Computed values

Calculations on ordered InTe0.5Se0.25S0.25 (space group Pm) with DFT-LDA yield a calculated smallest valence-to-conduction band gap at the same k-point of 1.002 eV. Calculations on ordered In0.375Ga0.25Al0.375N (space group P3m1) (+2.4% [11-20] uniaxial strain) with HSE06@PBE yield a calculated smallest valence-to-conduction band gap at the same k-point of 1.470 eV. Calculations on BiAs3Se2Te4 (space group Cm) (at the lattice parameters of BiSb3Se2Te4) with r2SCAN+rVV10 (remark: doubtful: the cells may differ in a second way, such as a distortion that only some of them made, so their differences needn't come from the stated change) yield a calculated smallest valence-to-conduction band gap at the same k-point of 0.284 eV. With LDA (VWN), we obtain for cubic CsGeBr3 (space group Pm-3m) a calculated smallest valence-to-conduction band gap at the same k-point of 0.576 eV. With GGA-PBE, we obtain for SrPbHf2O6 (space group Pmm2) ((001) biaxial strain, ε = -1.5%) a calculated smallest valence-to-conduction band gap at the same k-point of 3.537 eV. With GW (G₀W₀@PBE), we obtain for LiBeAs (space group P4/nmm) a calculated smallest valence-to-conduction band gap at the same k-point of 2.099 eV. Calculations on monoclinic HfO2 (space group P21/c) with WC yield a calculated smallest valence-to-conduction band gap at the same k-point of 4.071 eV. As measured, it has a smallest direct gap of 5.61 eV (monoclinic, powder, 300 K, diffuse reflectance). Calculations on Li3BiO4 (space group Pmn21) with HSEsol yield a calculated smallest valence-to-conduction band gap at the same k-point of 2.762 eV. Calculations on YSc2InN4 (space group I4/mmm) (at the lattice parameters of YSc2GaN4) with r²SCAN yield a calculated smallest valence-to-conduction band gap at the same k-point of 1.019 eV. Calculations on cubic SrTiO3 with GW (G₀W₀@LDA) yield a calculated smallest valence-to-conduction band gap at the same k-point of 3.836 eV. As measured, it has a smallest direct gap of 3.75 eV (cubic perovskite, Γ-Γ). With PBE+D3, we obtain for Ga3P2As (space group P3m1) ((0001) biaxial strain, ε = -1.6%) a calculated smallest valence-to-conduction band gap at the same k-point of 1.449 eV. Calculations on InS (space group Pnnm) with PBEsol+D3(BJ) (remark: doubtful: the result may owe much to the strain of another method's geometry) yield a calculated smallest valence-to-conduction band gap at the same k-point of 1.663 eV. Experiment gives InS (Pnnm) a smallest direct gap of 2.58 eV (orthorhombic, single crystal, 10 K, optical absorption). With RPBE, we obtain for ordered Sn0.25Si0.75O2 (space group P3) ((0001) biaxial strain, ε = +3%) a calculated smallest valence-to-conduction band gap at the same k-point of 3.539 eV. With GGA-PBEsol, we obtain for chalcopyrite ZnSnP2 (space group I-42d) (+3% uniaxial strain along [001]) a calculated smallest valence-to-conduction band gap at the same k-point of 0.663 eV. In the lab, unstrained ZnSnP2 (I-42d) shows a band gap of 1.66 eV (298 K, direct). With GW (G₀W₀@PBEsol), we obtain for In3GaS6 (space group R3) (+1.5% uniaxial strain along [11-20]) (remark: doubtful: the step to a band edge, which was taken from another method's bands, may not hold here) a calculated smallest valence-to-conduction band gap at the same k-point of 0.815 eV. Calculations on a 2D form of InTe with HSE06@PBE yield a calculated smallest valence-to-conduction band gap at the same k-point of 2.339 eV.